Computed values

C18F16 (P-1) by r²SCAN+rVV10 → mean atomic volume 11.8 Å^3/atom [measured: volume 13.07 Å³/atom (293 K, diffraction)]
LaPa15N16 (Im-3m) by r2SCAN → mean atomic volume 15.2 Å^3/atom
Tm2Ni2In (Cmmm) by r2SCAN → mean atomic volume 19.3 Å^3/atom
Li2BeSiO4 (Pc) by r2SCAN → mean atomic volume 8.8 Å^3/atom [measured: volume 8.88 Å³/atom (diffraction)]
Rb4AuO4 (I4/m) by r2SCAN → mean atomic volume 21.1 Å^3/atom
Ti2TaMo2 (I4/mmm) by r2SCAN → mean atomic volume 16.6 Å^3/atom
ordered Mg0.5Cd0.5Br2 (I-4) by HSE06 → mean atomic volume 38.4 Å^3/atom
MgB2O4 (P21/c) by r2SCAN → mean atomic volume 7.9 Å^3/atom
AgZnGaTe3 (Cm) by r²SCAN+rVV10 → mean atomic volume 29.5 Å^3/atom
Mg16Cr7N24Te (Pm) by r2SCAN → mean atomic volume 12.0 Å^3/atom
Fe8Pt (I4/mmm) by r2SCAN → mean atomic volume 12.2 Å^3/atom
L12 FeNi3 (Pm-3m) by r2SCAN → mean atomic volume 10.8 Å^3/atom [measured: volume 11.14 Å³/atom (diffraction)]
Hg12Cd11CrO24 (C2/m) by r²SCANh → mean atomic volume 16.0 Å^3/atom
CdC4N2H14Br4 (P21/c) by r²SCAN+D4 → mean atomic volume 11.9 Å^3/atom
La12Ni6Pb (Im-3) by r²SCAN+rVV10 → mean atomic volume 27.8 Å^3/atom
Fe3Ga2Si4 (Cmcm) by r2SCAN → mean atomic volume 12.3 Å^3/atom
Ca5Bi3O (I4/mcm) by r²SCAN+rVV10 → mean atomic volume 28.1 Å^3/atom
MgZr16As15 (Im-3m) by r2SCAN → mean atomic volume 20.5 Å^3/atom
Ag2HgSnTeSe3 (Cm) by r2SCAN → mean atomic volume 29.5 Å^3/atom
tetragonal CeC2 (I4/mmm) by r²SCAN+rVV10 → mean atomic volume 15.2 Å^3/atom [measured: volume 16.21 Å³/atom (diffraction)]
2H delafossite AuAlO2 by r²SCAN+U+rVV10 → mean atomic volume 11.0 Å^3/atom
Sr2Pd3Sb3 (Immm) by r²SCAN+rVV10 → mean atomic volume 24.6 Å^3/atom
MoTeSe (P63mc) by rev-vdW-DF2 → mean atomic volume 22.8 Å^3/atom
KZnAsO4 (I-4) by r²SCAN+rVV10 → mean atomic volume 16.8 Å^3/atom